Calculated properties

1. SnGeSi2O8 (P1): DFT (r2SCAN) me* 0.67 m_0
2. GaSe, 2D form: DFT (r2SCAN) ionization energy 6.0 eV
3. MoRu (P-6m2), neutral Mo(Ru) center, (0001)-oriented, in-plane biaxial strain of +1.2%, supercell size 36 atoms: DFT (r2SCAN) electronic density of states near the Fermi level (within about 0.4 eV) 0.948 states/eV per atom
4. SnSSe (C2/m), sheet, 3 layers: LAK ionization energy 6.5 eV
5. WMoTe4 (P21/m), Cl(Te) center (site 3 of 4), on 1 of 16 sublattice sites: DFT-PBE (remark: doubtful: it includes the strain energy of another functional's geometry) substitution energy -0.4 eV
6. W3Au5 (Im-3m): DFT-PBE (remark: doubtful: the cell and its end members may not have kept one structure) mixing energy relative to W and Au in the Im-3m structure 714.9 meV atom⁻¹
7. InAlPAs (Cc): DFT-PBEsol computed widest band gap in the vicinity of the Fermi level 1.216 eV, computed energy of the lowest unoccupied state relative to the highest occupied state 1.216 eV
8. NbIr3 (Pm-3m), (111) surface, 9.1 Å film: PW91 (remark: doubtful: it includes the strain energy of another functional's geometry) surface energy 2.8 J/m²
9. InSn (P4/mmm), (110)-oriented surface, 7.0 Å thick film: DFT-PBE average distance from each atom to its closest neighbor 3.154 Å, z_max − z_min of the slab's atomic positions 4.603 Å, minimum distance between any two atoms 3.084 Å
10. FeB-type TiSi (Pnma), neutral V(Si) center, 32 atoms per supercell: DFT-PBEsol electronic density of states near the Fermi level (within about 0.4 eV) 0.571 states/eV per atom
11. famatinite-type Cu3AsSe4, W(As) center, on 1 of 4 sublattice sites: PET-MAD-S 1.6 (machine-learned potential) substitution energy -0.2 eV
12. MgZnO2 (Pmc21), neutral Mg vacancy, 32-atom cell, from the pure elements: PET-OMat-S (machine-learned potential) energy of formation 8.0 eV
13. CdF2, film with its surfaces parallel to the (111) planes, approx. thickness 10 Å, Cl instead of the outermost F: HSE06@PBE E_vac − E_CBM 5.0 eV
14. VMo3 (Cmmm): PET-OMAD-S (machine-learned potential) volume 15 Å³/atom
15. CoCu2 (C2/m), (100)-oriented surface, 18.4 Å thick film: DFT-PBE electronic density of states near the Fermi level (within about 0.2 eV) 0.937 states/eV per atom, spin polarisation near the Fermi level -61.28 %, max. atomic spin moment ms 1.548 Bohr magnetons
16. Ta2O5 (Cmmm), Ge(Ta) center, +0.8% (001) epitaxial strain, dopant fraction 1/12: DFT (r2SCAN) substitution energy 7.2 eV
17. SnGe2Te3 (Cm): DFT-PBEsol a-axis length 14.13 Å, lattice parameter b 4.247 Å, unit cell dimension c 6.082 Å, density 6.468 g cm⁻³, average distance from each atom to its closest neighbor 2.871 Å, angle β between the conventional lattice vectors a and c 114.6 degrees
18. rock-salt ZrN, (110)-oriented surface, 9.8 Å thick film: DFT-PBEsol (remark: doubtful: it includes the strain energy of another functional's geometry) surface energy 2.8 J/m²
19. ZrTi5N6 (C2/m), (100)-oriented surface, 12.8 Å thick film: PET-MAD-S 1.6 (machine-learned potential) surface energy 1.6 J/m²
20. In7AlN8 (Cm), neutral In(i) center, relative to the pure elements, supercell of 32 atoms: DFT (r2SCAN) energy of formation 6.7 eV
21. Ga5AlP3As3 (Pm), neutral V(As) center (site 2 of 3), relative to the pure elements, supercell of 24 atoms: DFT-PBE energy of formation 3.1 eV
22. SiGe (P-6m2), Bi(Ge) center, +0.8% (0001) epitaxial strain, dopant fraction 1/18: DFT (LDA) (remark: doubtful: it includes the strain energy of another functional's geometry) substitution energy 1.2 eV
23. InAlN2 (P3m1), Hg(Al) center (site 1 of 3), on 1 of 9 sublattice sites: revPBE (remark: doubtful: it includes the strain energy of another functional's geometry) substitution energy 4.5 eV
24. In3Ga2PAs4 (R3m), (11-20) surface, 8.4 Å film: vdW-DF E_vac − E_CBM 4.0 eV
25. Ga2TeSe (P-3m1), sheet, 2 layers: PBE+D3(BJ) computed minimum direct energy gap 0.957 eV [experimental value: GaTe0.5Se0.5 (alloy, monoclinic, C2/m): band gap = 1.8 eV (nanostructure, photoluminescence)]
26. Mg2CdZn3O6 (Cm): r²SCAN+D3(BJ)-ATM me* 0.24 m_0
27. Al4As3P (P-43m): PW91+SOC harmonic mean of the directional hole effective masses 0.254 m_0
28. rock-salt CdO: DFT-PBE volume 14 Å³/atom [experimental value: volume = 12.94 Å³/atom (diffraction)]
29. TiMoW2Fe8 (P3m1): DFT (LDA) volume 11 Å³/atom
30. Hf2Si2SeS (P4mm): PET-OMAD-S (machine-learned potential) bulk modulus K 128 GPa
31. InGaNAs (P3m1), (11-20)-oriented surface, 5.6 Å thick film: RPBE+D3 (remark: doubtful: it includes the strain energy of another functional's geometry) surface energy 0.3 J/m²
32. BN (Fmm2), 2D form, thickness of 3 layers: DFT (LDA) computed Eg 3.7 eV [experimental value: BN (hexagonal, P63/mmc): band gap = 5.9 eV (monolayer, 298 K, approximate value)]